Computed values

Q: What does RPBE give for MoRe (space group P3m1) (P = 8 GPa)?
A: The calculated bandgap energy is 0.00 eV.
As measured, MoRe (phase not stated) at ambient pressure has a band gap of 0 eV (a metal, no gap).

Q: What does PBE give for BaCu2S3 (space group Cmcm) (on the lattice of BaFe2S3)?
A: The calculated bandgap energy is 0.00 eV.

Task: estimate the LAK result for RuGe (space group P63/mmc).
Answer: calculated bandgap energy 0.00 eV
Experiment gives RuGe (B20 cubic, P213) a band gap of 0.15 eV (ceramic, electrical resistivity).

Task: estimate the WC result for ordered Mg₀.₅Zn₀.₅O (space group Cm).
Answer: calculated bandgap energy 1.75 eV
As measured, Mg0.5Zn0.5O (alloy, P63mc) has a band gap of 4.5 eV (film).

Q: What does PBEsol give for CaPbTi₂O₆ (space group P4mm)?
A: The calculated bandgap energy is 1.94 eV.

Q: What does PBE give for a sheet of BaPbSn2F8 (+3% biaxial strain in its plane)?
A: The calculated bandgap energy is 4.34 eV.

Q: What does WC give for ordered Cd₀.₁Zn₀.₉ (space group Amm2)?
A: The calculated bandgap energy is 0.00 eV.

Q: What does r²SCAN+D3(BJ) give for SrAl₂ZrO₆ (space group P4/mmm) (P = 4 GPa)?
A: The calculated bandgap energy is 2.17 eV.